First-principles data

Hg₃CdTe₄ (P4̄3m) by r²SCAN+rVV10 → crystallographic density D_x 7.31 g cm⁻³, energy relative to competing phases 4 meV per atom, atomisation energy per atom 1.92 eV per atom
ZnNi₃B₄O₁₀ (P1), neutral vacancy on the Ni sublattice by r²SCAN+U → net moment change per monovacancy (ΔM_vac) 2.34 μ_B
1:2 ordered perovskite barium magnesium niobate by r2SCAN → theoretical electronic band gap 3.30 eV
Sb2AsS2 (C2/m), (20-1) surface by r²SCAN+rVV10 → E_surf 0.27 J/m^2
Sr₂GeSe₄ (Ama2), start: r²SCAN by G0W0@r²SCAN → lowest direct r2SCAN+G0W0 bandgap 3.33 eV, direct QP gap minus fundamental QP gap (G_0W_0 from r2SCAN) 0.00 eV; vs measured: band gap = 2.0 eV (optical)
MgMnTe2 (P-3m1) by HSEsol → theoretical electronic band gap 1.36 eV
LiGa(PO₄)F (P1̄) by r2SCAN → magnetization M 0.00 μ_B/atom
TaNb4W4 (I4/mmm) by r2SCAN → ΔH_f -0.06 eV per atom
CdZn7In8Al8O32 (Fmm2) by r²SCANh → ΔH_f -2.26 eV per atom
Cs₁₂Pb₁₁SnBr₂₄Cl₁₂ (C2/m) by HSEsol → theoretical electronic band gap 3.37 eV
zinc molybdate (ZnMoO₄) (P2/c), Zr-on-Zn substitution by the study of a defect in HSE06 (with r²SCAN's lattice and size correction) → distance of the deepest charge transition level from the closer band edge, calculated with HSE06 0.71 eV
TaNi (Cmcm) by r2SCAN → V/N 14.3 A^3/atom
IrS4 (P21/m) by HSE06 → theoretical electronic band gap 1.47 eV
strontium lutetium oxide (SrLu₂O₄) (Cmcm) by HSE06 → theoretical minimum direct band gap 4.81 eV, theoretical fundamental gap including spin–orbit effects 4.68 eV
Cu2CdSiSe3S (Cm) by r2SCAN → crystallographic density D_x 5.19 g cm⁻³, energy relative to competing phases 7 meV per atom, atomisation energy per atom 3.52 eV per atom
moissanite-6H (silicon carbide), Sb-on-Si substitution by a hydrogen-like model (on r²SCAN's band mass) (remark: a hydrogen-like estimate) → distance of the deepest charge transition level from the closer band edge, calculated with HSE06 0.08 eV, E_C − E_D for Sb (HSE06) 0.08 eV
pyrochlore lutetium stannate, (211) face by r2SCAN (remark: may be polar) → E_surf 1.92 J/m^2
SrCa₂P₂ (P3̄m1) by r2SCAN → K_0 44 GPa
K₂PbTe₂ (P2₁/c) by r²SCAN+rVV10 → ΔH_f -0.89 eV per atom
Sb5Se8 (F-43m), (311) surface by r²SCAN+rVV10 → E_surf 0.20 J/m^2
In₂Hf₅N₃ (R3̄m) by r2SCAN → K_0 172 GPa
Nd₃Co₁₃B₂ (P6/mmm) by r2SCAN (remark: 4f moments left out; the magnetic order is undecided) → largest local moment 1.93 μ_B, net magnetization 0.84 T, magnitude of the spin polarisation P at the Fermi energy 58 %, ferromagnetic stabilization energy relative to the lowest competing magnetic order 3 meV per magnetic atom; vs measured: ordered moment = 1.7 μB (for Nd, 295 K, 1a site, neutron diffraction), saturation moment per atom = 1.16 μB
arsenopyrite iron arsenic sulfide by r²SCAN+rVV10 → magnetization M 0.00 μ_B/atom
CdAsP (Pna2₁) by HSE06 → p-type Fermi surface complexity factor calculated with the HSE06 hybrid functional 7.2, smallest principal hole effective mass (HSE06) 0.53 m_0, largest principal hole effective mass (HSE06) 1.02 m_0, minimum vertical separation between the two highest valence bands near the VBM (HSE06) 0.04 eV, assured p-type complexity factor at the HSE06 level 1.3, assured DOS mass m_d* for holes from HSE06 0.92 m_0